Simulation summary

Task: estimate the PET-OMAD-S (machine-learned potential) result for Pb$_{4}$CdSe$_{5}$ (No. 166).
Answer: elastic tensor component C$_{44}$ 31.06 GPa, isotropic Poisson ratio (VRH) 0.330, isotropic aggregate V$_{P}$ 3.074 km/s, transverse sound velocity v$_{t}$ of the polycrystalline aggregate 1.550 km/s and Debye temperature Θ$_{D}$ from the average sound velocity 172.3 K

Q: What does PET-MAD-S 1.6 (machine-learned potential) give for Ga$_{5}$N$_{4}$Sb (No. 160)?
A: The elastic tensor component C$_{44}$ is 12.18 GPa and the isotropic Poisson ratio (VRH) is 0.323.

Q: What does PET-OMat-S (machine-learned potential) give for Ti$_{4}$VC$_{4}$ (No. 87)?
A: The elastic tensor component C$_{44}$ is 123.2 GPa, the isotropic Poisson ratio (VRH) is 0.217, the isotropic aggregate V$_{P}$ is 8.949 km/s, the transverse sound velocity v$_{t}$ of the polycrystalline aggregate is 5.380 km/s and the Debye temperature Θ$_{D}$ from the average sound velocity is 795.4 K.

Q: What does MACE-MPA-0 (machine-learned potential) give for Ba$_{2}$MgAu (No. 156)?
A: The elastic tensor component C$_{44}$ is 6.19 GPa, the isotropic Poisson ratio (VRH) is 0.275, the isotropic aggregate V$_{P}$ is 2.107 km/s, the transverse sound velocity v$_{t}$ of the polycrystalline aggregate is 1.175 km/s and the Debye temperature Θ$_{D}$ from the average sound velocity is 110.3 K.

Task: estimate the PET-MAD-S 1.6 (machine-learned potential) result for LuIn$_{2}$GaN$_{4}$ (No. 156).
Answer: elastic tensor component C$_{44}$ 41.82 GPa, isotropic Poisson ratio (VRH) 0.335, isotropic aggregate V$_{P}$ 5.303 km/s, transverse sound velocity v$_{t}$ of the polycrystalline aggregate 2.642 km/s and Debye temperature Θ$_{D}$ from the average sound velocity 359.7 K

Q: What does EAM (force field) give for Ti$_{4}$CuAl$_{3}$ (No. 123)?
A: The elastic tensor component C$_{44}$ is 35.75 GPa, the isotropic Poisson ratio (VRH) is 0.349, the isotropic aggregate V$_{P}$ is 5.215 km/s, the transverse sound velocity v$_{t}$ of the polycrystalline aggregate is 2.514 km/s and the Debye temperature Θ$_{D}$ from the average sound velocity is 329.2 K.

Task: estimate the PET-OMat-S (machine-learned potential) result for CaCuMnGe$_{2}$ (No. 119).
Answer: elastic tensor component C$_{44}$ 45.36 GPa, isotropic Poisson ratio (VRH) 0.257, isotropic aggregate V$_{P}$ 4.729 km/s, transverse sound velocity v$_{t}$ of the polycrystalline aggregate 2.705 km/s and Debye temperature Θ$_{D}$ from the average sound velocity 340.6 K

Task: estimate the PET-OMAD-S (machine-learned potential) result for AuSnAs (P3m1).
Answer: elastic tensor component C$_{44}$ 46.71 GPa, isotropic Poisson ratio (VRH) 0.372, isotropic aggregate V$_{P}$ 3.249 km/s, transverse sound velocity v$_{t}$ of the polycrystalline aggregate 1.465 km/s and Debye temperature Θ$_{D}$ from the average sound velocity 177.3 K

Q: What does GGA-PBEsol give for In$_{5}$Ga$_{2}$N$_{7}$ (No. 119)?
A: The elastic tensor component C$_{44}$ is 90.06 GPa, the isotropic Poisson ratio (VRH) is 0.314, the estimated Vickers hardness (empirical correlation) is 9.467 GPa, the isotropic aggregate V$_{P}$ is 5.842 km/s, the transverse sound velocity v$_{t}$ of the polycrystalline aggregate is 3.043 km/s and the Debye temperature Θ$_{D}$ from the average sound velocity is 418.5 K.

Q: What does GGA-PBEsol give for PdIn2 (Fm-3m)?
A: The elastic tensor component C$_{44}$ is 28.97 GPa, the isotropic Poisson ratio (VRH) is 0.363, the isotropic aggregate V$_{P}$ is 3.837 km/s, the transverse sound velocity v$_{t}$ of the polycrystalline aggregate is 1.779 km/s and the Debye temperature Θ$_{D}$ from the average sound velocity is 214.8 K.

Q: What does GFN1-xTB (tight binding) give for Al$_{6}$PAs$_{5}$ (No. 115)?
A: The elastic tensor component C$_{44}$ is 39.48 GPa, the isotropic Poisson ratio (VRH) is 0.311, the estimated Vickers hardness (empirical correlation) is 4.423 GPa, the isotropic aggregate V$_{P}$ is 5.423 km/s, the transverse sound velocity v$_{t}$ of the polycrystalline aggregate is 2.839 km/s and the Debye temperature Θ$_{D}$ from the average sound velocity is 339.4 K.

Q: What does PET-MAD-S 1.6 (machine-learned potential) give for Al$_{2}$AsSb (No. 122)?
A: The elastic tensor component C$_{44}$ is 43.65 GPa, the isotropic Poisson ratio (VRH) is 0.260, the estimated Vickers hardness (empirical correlation) is 5.016 GPa, the isotropic aggregate V$_{P}$ is 5.062 km/s, the transverse sound velocity v$_{t}$ of the polycrystalline aggregate is 2.885 km/s and the Debye temperature Θ$_{D}$ from the average sound velocity is 321.9 K.

Q: What does MACE-MPA-0 (machine-learned potential) give for Al$_{4}$GeSb$_{2}$Te (No. 121)?
A: The elastic tensor component C$_{44}$ is 30.67 GPa, the largest normal-mode wavenumber at the simulation cell's Brillouin-zone center is 311.3 cm-1, the isotropic Poisson ratio (VRH) is 0.302, the isotropic aggregate V$_{P}$ is 4.584 km/s, the transverse sound velocity v$_{t}$ of the polycrystalline aggregate is 2.440 km/s and the Debye temperature Θ$_{D}$ from the average sound velocity is 265.5 K.

When VN (Fm-3m) is measured, the Poisson's ratio is 0.256 (film, VRH average of measured elastic constants). When VN (NaCl type, Fm-3m) is measured, the Debye temperature is 527 K (298 K, diffraction, X-ray Debye-Waller factors).
Task: estimate the PET-OMAD-S (machine-learned potential) result for WC-type VN (P-6m2).
Answer: elastic tensor component C$_{44}$ 247.0 GPa, largest normal-mode wavenumber at the simulation cell's Brillouin-zone center 673.4 cm-1, isotropic Poisson ratio (VRH) 0.173, isotropic aggregate V$_{P}$ 10.04 km/s, transverse sound velocity v$_{t}$ of the polycrystalline aggregate 6.312 km/s and Debye temperature Θ$_{D}$ from the average sound velocity 1021 K

Q: What does GFN1-xTB (tight binding) give for TlGa$_{2}$Al$_{3}$As$_{6}$ (No. 156)?
A: The elastic tensor component C$_{44}$ is 13.00 GPa, the isotropic Poisson ratio (VRH) is 0.334, the isotropic aggregate V$_{P}$ is 4.009 km/s, the transverse sound velocity v$_{t}$ of the polycrystalline aggregate is 2.001 km/s and the Debye temperature Θ$_{D}$ from the average sound velocity is 230.5 K.

Q: What does GGA-PBEsol give for RhSn$_{2}$ (No. 225)?
A: The elastic tensor component C$_{44}$ is 31.51 GPa, the isotropic Poisson ratio (VRH) is 0.366, the isotropic aggregate V$_{P}$ is 4.216 km/s, the transverse sound velocity v$_{t}$ of the polycrystalline aggregate is 1.936 km/s and the Debye temperature Θ$_{D}$ from the average sound velocity is 235.2 K.

Q: What does PET-MAD-S 1.6 (machine-learned potential) give for ZnSiN2 (I-42d)?
A: The elastic tensor component C$_{44}$ is 176.7 GPa, the isotropic Poisson ratio (VRH) is 0.253, the isotropic aggregate V$_{P}$ is 8.622 km/s, the transverse sound velocity v$_{t}$ of the polycrystalline aggregate is 4.960 km/s and the Debye temperature Θ$_{D}$ from the average sound velocity is 755.4 K.

Task: estimate the r²SCAN result for Bi2Ir (Fm-3m).
Answer: elastic tensor component C$_{44}$ 25.01 GPa, isotropic Poisson ratio (VRH) 0.357, isotropic aggregate V$_{P}$ 3.389 km/s, transverse sound velocity v$_{t}$ of the polycrystalline aggregate 1.598 km/s and Debye temperature Θ$_{D}$ from the average sound velocity 182.9 K

Q: What does PET-MAD-S 1.6 (machine-learned potential) give for Hg8SeTe7 (P-42m)?
A: The elastic tensor component C$_{44}$ is 18.48 GPa, the isotropic Poisson ratio (VRH) is 0.371, the isotropic aggregate V$_{P}$ is 2.648 km/s, the transverse sound velocity v$_{t}$ of the polycrystalline aggregate is 1.198 km/s and the Debye temperature Θ$_{D}$ from the average sound velocity is 123.2 K.

Q: What does EAM (force field) give for TiCoAl$_{5}$ (No. 123) (remark: doubtful: it relaxed to a cell whose proportions differ from the given one's by over 8%)?
A: The elastic tensor component C$_{44}$ is 25.57 GPa, the isotropic Poisson ratio (VRH) is 0.375, the isotropic aggregate V$_{P}$ is 5.641 km/s, the transverse sound velocity v$_{t}$ of the polycrystalline aggregate is 2.526 km/s and the Debye temperature Θ$_{D}$ from the average sound velocity is 328.4 K.

Q: What does GGA-PBEsol give for TaNiCuAl (No. 216)?
A: The elastic tensor component C$_{44}$ is 94.22 GPa, the isotropic Poisson ratio (VRH) is 0.361, the isotropic aggregate V$_{P}$ is 5.144 km/s, the transverse sound velocity v$_{t}$ of the polycrystalline aggregate is 2.402 km/s and the Debye temperature Θ$_{D}$ from the average sound velocity is 339.5 K.

Task: estimate the PET-OMAD-S (machine-learned potential) result for KNa2PO4 (I-42m).
Answer: elastic tensor component C$_{44}$ 26.12 GPa, isotropic Poisson ratio (VRH) 0.302, isotropic aggregate V$_{P}$ 5.338 km/s, transverse sound velocity v$_{t}$ of the polycrystalline aggregate 2.844 km/s and Debye temperature Θ$_{D}$ from the average sound velocity 392.3 K

Task: estimate the PET-OMat-S (machine-learned potential) result for LaYAg2 (P4/mmm).
Answer: elastic tensor component C$_{44}$ 21.95 GPa, isotropic Poisson ratio (VRH) 0.338, isotropic aggregate V$_{P}$ 3.442 km/s, transverse sound velocity v$_{t}$ of the polycrystalline aggregate 1.701 km/s and Debye temperature Θ$_{D}$ from the average sound velocity 191.6 K

Task: estimate the PET-MAD-S 1.6 (machine-learned potential) result for ZrV5W2 (I4/mmm).
Answer: elastic tensor component C$_{44}$ 41.31 GPa, isotropic Poisson ratio (VRH) 0.375, isotropic aggregate V$_{P}$ 4.855 km/s, transverse sound velocity v$_{t}$ of the polycrystalline aggregate 2.169 km/s and Debye temperature Θ$_{D}$ from the average sound velocity 294.6 K

Q: What does PET-OMat-S (machine-learned potential) give for Y$_{3}$RhZn$_{2}$ (No. 123)?
A: The elastic tensor component C$_{44}$ is 28.41 GPa, the isotropic Poisson ratio (VRH) is 0.336, the isotropic aggregate V$_{P}$ is 4.074 km/s, the transverse sound velocity v$_{t}$ of the polycrystalline aggregate is 2.026 km/s and the Debye temperature Θ$_{D}$ from the average sound velocity is 241.8 K.

Task: estimate the SevenNet-l3i5 (machine-learned potential) result for TiZnGe (No. 187).
Answer: elastic tensor component C$_{44}$ 42.69 GPa and isotropic Poisson ratio (VRH) 0.456

Task: estimate the PET-OMAD-S (machine-learned potential) result for In2Ga2P3Bi (R3m).
Answer: elastic tensor component C$_{44}$ 24.80 GPa, isotropic Poisson ratio (VRH) 0.298, isotropic aggregate V$_{P}$ 4.149 km/s, transverse sound velocity v$_{t}$ of the polycrystalline aggregate 2.227 km/s and Debye temperature Θ$_{D}$ from the average sound velocity 251.8 K

Task: estimate the MACE-MPA-0+D3(BJ) (machine-learned potential) result for Li$_{2}$TeI$_{6}$ (No. 162).
Answer: elastic tensor component C$_{44}$ 4.10 GPa and isotropic Poisson ratio (VRH) 0.275

Q: What does GGA-PBEsol give for Al$_{6}$P$_{3}$AsSb$_{2}$ (No. 156)?
A: The elastic tensor component C$_{44}$ is 28.25 GPa, the isotropic Poisson ratio (VRH) is 0.289, the estimated Vickers hardness (empirical correlation) is 5.121 GPa, the isotropic aggregate V$_{P}$ is 5.832 km/s, the transverse sound velocity v$_{t}$ of the polycrystalline aggregate is 3.177 km/s and the Debye temperature Θ$_{D}$ from the average sound velocity is 367.8 K.

Task: estimate the PET-MAD-S 1.6 (machine-learned potential) result for Cd$_{2}$Zn$_{5}$S$_{7}$ (No. 160).
Answer: elastic tensor component C$_{44}$ 21.11 GPa, isotropic Poisson ratio (VRH) 0.333, isotropic aggregate V$_{P}$ 4.883 km/s, transverse sound velocity v$_{t}$ of the polycrystalline aggregate 2.446 km/s and Debye temperature Θ$_{D}$ from the average sound velocity 295.4 K

Q: What does PET-MAD-S 1.6 (machine-learned potential) give for BeZnSnSiP$_{4}$ (No. 82)?
A: The elastic tensor component C$_{44}$ is 65.01 GPa, the isotropic Poisson ratio (VRH) is 0.235, the isotropic aggregate V$_{P}$ is 6.310 km/s, the transverse sound velocity v$_{t}$ of the polycrystalline aggregate is 3.713 km/s and the Debye temperature Θ$_{D}$ from the average sound velocity is 454.9 K.

Q: What does SevenNet-l3i5 (machine-learned potential) give for SrAgPtSi$_{2}$ (No. 119)?
A: The elastic tensor component C$_{44}$ is 41.28 GPa, the isotropic Poisson ratio (VRH) is 0.344, the isotropic aggregate V$_{P}$ is 4.231 km/s, the transverse sound velocity v$_{t}$ of the polycrystalline aggregate is 2.065 km/s and the Debye temperature Θ$_{D}$ from the average sound velocity is 257.8 K.